First-principles data

With N12, we obtain for CrCs4GeBr12 (R-3m) (+3% [0001] uniaxial strain) an electronic density of states near the Fermi level (within about 0.4 eV) of 0.862 states/eV per atom, a degree of spin polarisation around EF of 26.45 % and a largest on-site spin moment of 2.261 μB.

Calculations on GaIn4P5 (I-4) with PBEsol (remark: doubtful) yield a static k value of 14.1.

With PBEsol, we obtain for MgZn2SSe2 (P3m1) an average volume per atom of 18.1 Å³/atom.

With r2SCAN+rVV10, we obtain for PbSnSeTe (P4/nmm) (-1.5% biaxial strain parallel to (001)) (remark: doubtful) a strain energy of 6.309 meV per atom.

Calculations on In3Ga2P5 (P4/mmm) with PET-OMat-S (machine-learned potential) yield an average volume per atom of 21.7 Å³/atom.

Calculations on Ir2Ta (Fd-3m) with MACE-MPA-0 (machine-learned potential) yield an E_form of -0.23 eV per atom.

With r2SCAN, we obtain for In2AlGaSe6 (P1) (+1.5% uniaxial strain along [001]) an average volume per atom of 27.7 Å³/atom.

Calculations on V5Nb (Cmmm) with HSE06 yield an average volume per atom of 13.9 Å³/atom.

In the lab, unstrained Sr (Fm-3m) shows a volume of 56.32 Å³/atom (diffraction). Calculations on body-centered cubic Sr (+0.75% biaxial strain parallel to (111)) with PET-OMAD-S (machine-learned potential) yield an average volume per atom of 51.8 Å³/atom.

Calculations on Sr3Sb2O8 (R-3m) (-1% biaxial strain in the (0001) plane) with GW (G₀W₀@r2SCAN) yield a calculated band gap of 5.11 eV.

Calculations on Cu5AgRu2 (P3m1) with PBEsol yield a reflectivity at 589 nm of 67.58 %, a 589 nm refractive index of 2.463, a k (589 nm) of 4.289, a 193 nm refractive index of 1.007 and a k (193 nm) of 1.902.

Calculations on C48H26N20 (P-1) (under an applied pressure of 1.5 GPa) with rVV10 yield a d_max from N to its first coordination shell of 1.384 Å and a relative change in volume ΔV/V0 of -7.382 %.